Simulation summary

Experimentally, CaC2 (C2/m) has a density of 2.17 g/cm³ (III, X-ray density) and a = 7.226, b = 3.853, c = 7.376 Å (X-ray powder diffraction refinement, on the paper's own axes).
Q: What does r2SCAN meta-GGA give for calcium dicarbide-III (C2/m)?
A: The theoretical density is 2.185 g/cm^3, the mean nearest-neighbor separation is 1.691 angstrom, the unit-cell edge length a is 7.183 angstrom, the b-axis lattice constant is 3.831 angstrom, the length of lattice vector c is 7.407 angstrom and the β angle of the conventional unit cell is 107.1 °.

Task: estimate the DFT (PBEsol) result for BiPb (P4/mmm) (ε_biax = -3% in the (110) plane).
Answer: cell volume per atom 30.3 A^3/atom

Q: What does DFT (PBE) give for YNi2B2C (I4/mmm) (+1% biaxial strain in the (001) plane)?
A: The lattice strain perpendicular to the (001) planes is -1.052 %.

Task: estimate the SevenNet-0 (machine-learned potential) result for Sc7AlN8 (C2/m) (-1.2% uniaxial strain along [100]).
Answer: cell volume per atom 11.0 A^3/atom

Task: estimate the MACE-MPA-0 (machine-learned potential) result for Cr₃N₇Zr₄ (C2/m) (uniaxial strain ∥ [100]: -1%).
Answer: cell volume per atom 10.7 A^3/atom

Q: What does DFT (PBEsol) give for GeO₄Si (Pc) (uniaxial strain ∥ [010]: +1.5%)?
A: The cell volume per atom is 15.4 A^3/atom.

Task: estimate the r2SCAN meta-GGA result for Co₂O₈SrTi₂ (R3̄).
Answer: largest on-site spin moment 0.000 Bohr magnetons

Task: estimate the PET-OMAD-S (machine-learned potential) result for Pb4SSe3 (P4/mmm).
Answer: cell volume per atom 27.8 A^3/atom

Q: What does rev-vdW-DF2 give for Ge₂SbTe₅V (P3m1) (uniaxial strain ∥ [112̄0]: +1%)?
A: The mean lateral strain ε_lat is -0.295 %.

Q: What does DFT (PBE) give for a nanosheet of indium(II) sulfide (fixed InSe cell)?
A: The E_vac − E_VBM is 6.13 eV.

Task: estimate the PBE+D3(BJ) result for SnCuO2 (P4mm).
Answer: electronic DOS in a window of about ±0.2 eV centered on the Fermi energy 0.380 states/eV per atom and mean carrier speed at the Fermi energy 3.596 10⁵ m/s

Task: estimate the PET-OMAD-S (machine-learned potential) result for Ni6Al7In2 (R3) (+2.4% uniaxial strain along [1-100]).
Answer: cell volume per atom 14.5 A^3/atom

Q: What does GLLB-SC give for AsLi₂PS₆ (Cm) (ε_biax = +1% in the (100) plane)?
A: The hole effective mass (harmonic mean over directions) is 1.317 m0.

Q: What does r2SCAN meta-GGA give for a nanosheet of AsBi₃Se₆ (remark: doubtful)?
A: The E_vac − E_VBM is 6.06 eV.

Task: estimate the DFT (PBE) result for tritin tetranitride (I4̄3d).
Answer: lowest optical phonon frequency at Γ (imaginary shown as negative) 76.18 cm^-1

Q: What does DFT (PBEsol) give for GaIn₂N₅Sc₂ (R3m) (ε_biax = +1% in the (0001) plane)?
A: The cell volume per atom is 11.5 A^3/atom.